First-principles data

Formula; Theory; Average volume per atom [Å^3/atom]; observed
hexagonal HgO; BLYP+D3; 16.6; HgO (Imm2): volume 16.13 Å³/atom (diffraction)